Computed values

compound & symmetry & theory & formation energy [eV per atom] & measured \\
\hline
ordered Hf$_{0.5}$Ti$_{0.5}$O$_2$ & I4$_1$/a, no. 88 & SevenNet-0 (machine-learned potential) & -3.3 & HfTiO4 (orthorhombic alpha-PbO2 type, disordered, Pbcn): formation enthalpy = -2034 kJ/mol (powder, 298 K, oxide-melt solution calorimetry with tabulated oxide enthalpies) \\